SnO2 [P-3m1]; r2SCAN+D3(BJ) (remark: without LO-TO splitting); ω_max(Γ) 520 cm^-1 [observed: SnO2 (rutile, P42/mnm): highest zone-centre phonon = 779.5 cm⁻¹ (powder, 80 K, Raman spectroscopy)]
SrTiPt2In [I-4m2, tetragonal]; HSE (remark: without LO-TO splitting); ω_max(Γ) 209 cm^-1
Na2Pd3O4 [Immm]; HISS; calculated band gap E_g 3.01 eV
Sc2RuIr [P4/mmm]; r2SCAN+rVV10 (remark: doubtful: it includes the strain energy of another functional's geometry); formation energy -0.89 eV atom⁻¹
Y5SbAs4 [Immm, orthorhombic]; HSE; volume 25.6 Å^3/atom
SnCu [Cmcm, orthorhombic]; DFT-LDA; formation energy 0.07 eV atom⁻¹
C2F4 [P21/c], at 1 GPa; rVV10; volume 11.5 Å^3/atom
YInSc2Te2 [P4mm, tetragonal], +1.6% biaxial strain in the (001) plane; LDA+SOC; N(E) within ~0.2 eV of E_F 0.977 states/eV per atom